First-principles data

Task: estimate the r2SCAN result for ZrFe6Ge6 (P6/mmm).
Answer: atomic volume 13.9 Å3/atom
As measured, it has a volume of 13.59 Å³/atom (diffraction).

Q: What does r2SCAN+rVV10 give for KInSe2 (I4/mcm)?
A: The atomic volume is 27.9 Å3/atom.
As measured, KInSe2 (C2/c) has a volume of 31.17 Å³/atom (diffraction).